DFT results

According to r2SCAN, ordered Mg<sub>0.5</sub>Zn<sub>0.5</sub>Te (space group Pm) has a cell volume per atom of 31 A^3/atom.
At the r2SCAN level, copper(I) nitride (space group Pm-3m) shows a cell volume per atom of 14 A^3/atom. Measurements on it find a volume of 13.87 Å³/atom (diffraction).
At the PBEsol level, Co<sub>3</sub>Sr<sub>2</sub>Sb<sub>4</sub> (space group P-4m2) shows a cell volume per atom of 22 A^3/atom.
At the PBEsol level, Al<sub>2</sub>Ga<sub>3</sub>InN<sub>6</sub> (space group R3) shows a cell volume per atom of 12 A^3/atom.
According to SOGGA, Al<sub>5</sub>Ni<sub>4</sub>Rh (space group P3m1) (at 2 GPa) has a cell volume per atom of 13 A^3/atom.
At the BEEF-vdW level, Ti2Ni4ZnAl (space group P-3m1) (-1.2% uniaxial strain along [1-100]) shows a cell volume per atom of 13 A^3/atom.
According to PBEsol, Sn<sub>4</sub>Ta<sub>2</sub>Sc (space group I4/mmm) has a cell volume per atom of 21 A^3/atom.
At the SevenNet-l3i5 (machine-learned potential) level, Ni<sub>2</sub>CoTa (space group I4/mmm) shows a cell volume per atom of 12 A^3/atom.
At the PBEsol level, Sn<sub>2</sub>In<sub>4</sub>Ag<sub>2</sub>Au<sub>3</sub>Cu (space group Amm2) shows a cell volume per atom of 22 A^3/atom.
At the PBEsol level, Ni<sub>4</sub>Cu<sub>3</sub>Co (space group P4/mmm) shows a cell volume per atom of 11 A^3/atom.
According to PBEsol, InAg2Sb (space group P4/mmm) has a cell volume per atom of 23 A^3/atom.
According to PBEsol, PuRuB4 (space group Cmmm) (remark: not the ground state) has a cell volume per atom of 10 A^3/atom.
At the PBEsol level, Sn<sub>2</sub>In<sub>3</sub>Pd<sub>4</sub>Sb (space group P3m1) shows a cell volume per atom of 21 A^3/atom.
At the BEEF-vdW level, hematophanite-type Fe<sub>3</sub>Pb<sub>4</sub>O<sub>8</sub>Br (at 3 GPa) shows a cell volume per atom of 15 A^3/atom.
According to PET-OMat-S (machine-learned potential), Al<sub>6</sub>Cu<sub>3</sub>Ni<sub>2</sub>Co (space group Pm) (+4.5% biaxial strain in the (001) plane) has a cell volume per atom of 13 A^3/atom.
According to PET-OMat-S (machine-learned potential), AlZn<sub>3</sub>ScO<sub>6</sub> (space group R3m) (at 3 GPa) has a cell volume per atom of 11 A^3/atom.